Simulation summary

NbHfS4, 2D slab, +1% equibiaxial in-plane strain | CHGNet 0.3.0 (machine-learned potential) | E_strained − E_unstrained: 1.582 meV atom⁻¹ | mean in-plane stress (σxx + σyy)/2 (negative in compression): 0.674 N/m
NaScF4 (sodium scandium tetrafluoride) in R-3m | PBE | lowest ω_opt(Γ) (< 0 if imaginary): 112.5 cm⁻¹ | direction-averaged optical dielectric constant: 2.366 | directionally averaged long-wavelength refractive index: 1.538 | signed birefringence (nε − nω): -0.004; vs observed: NaScF4 (hexagonal): refractive index 1.431 (at 589 nm, in the basal plane)
HfSiC2 in P3m1 | PBE | effective mass of electrons: 0.76 m₀
MoNbS4, sheet | PW91 | D(E) averaged from about 0.2 eV below to about 0.2 eV above EF: 0.491 states/eV per atom
zinc-blende BP in F-43m | LDA | cell volume per atom: 11.3 Å³ per atom; vs observed: volume 11.77 Å³/atom (diffraction)
CuSnO3 (copper stannate) in Pca2_1 | PBEsol | cell volume per atom: 10.8 Å³ per atom
Ti2SiGe in Pmmm, -2.4% biaxial strain in the (100) plane | PBE | lattice parameter a: 3.751 angstrom | lattice parameter b: 3.700 angstrom | unit-cell edge length c: 4.340 angstrom | crystallographic density Dx: 5.416 g/cm^3 | mean nearest-neighbor separation: 2.634 angstrom | d_min(Si–first shell): 2.634 angstrom
Al2GaInS6 in R3 | MACE-MPA-0+D3(BJ) (machine-learned potential) | second-order elastic constant C44: 27.17 GPa | Hill-averaged Poisson ratio: 0.341 | polycrystalline longitudinal elastic wave velocity vl: 6.053 km/s | shear sound speed (polycrystalline): 2.972 km/s | elastic-constant Debye temperature TD: 375.7 K
V2InC in P63/mmc, +3% biaxial strain in the (0001) plane | r2SCAN | lattice strain perpendicular to the (0001) planes: -2.600 %
PbGe3 in P-6m2 | MACE-MPA-0 (machine-learned potential) (remark: without LO-TO splitting) | highest optical phonon frequency at Γ: 246 cm⁻¹
anti-Ruddlesden-Popper Ca4Sb2O | PBEsol | lowest ω_opt(Γ) (< 0 if imaginary): 75.21 cm⁻¹
MoNbN2 in P-3m1, -1% (10-10) biaxial strain | LAK | theoretical bandgap: 0.00 eV
Bi2SeTe2 in R3m | r2SCAN+D3(BJ) | crystallographic density Dx: 7.628 g/cm^3 | mean nearest-neighbor separation: 3.018 angstrom | lattice parameter a: 4.316 angstrom | unit-cell edge length c: 30.45 angstrom | shortest interatomic distance involving Bi: 2.892 angstrom; vs observed: Bi2SeTe2 (kawazulite, R-3m): density 8.08 g/cm³ (calculated from X-ray cell)
GeSb2Te4 (GST124) in R-3m | PBEsol | lattice parameter a: 4.247 angstrom | unit-cell edge length c: 38.82 angstrom | crystallographic density Dx: 6.790 g/cm^3 | mean nearest-neighbor separation: 2.982 angstrom | d_min(Te–first shell): 2.933 angstrom | longest center-to-vertex distance in the Te coordination polyhedron: 3.244 angstrom; vs observed: a = 4.24, c = 41.125 Å (stable, layered), density 6.467 g/cm³ (stable, layered, calculated from lattice parameters)
orthorhombic PtSi in Pnma, +1% uniaxial strain along [100] | WC | theoretical bandgap: 0.00 eV; vs observed: unstrained PtSi (B31, Pnma): band gap 0 eV (a metal, no gap)
SiSn in Fm-3m | WC | D(E) averaged from about 0.2 eV below to about 0.2 eV above EF: 0.526 states/eV per atom | mean magnitude of the group velocity on the Fermi surface: 12.89 10⁵ m/s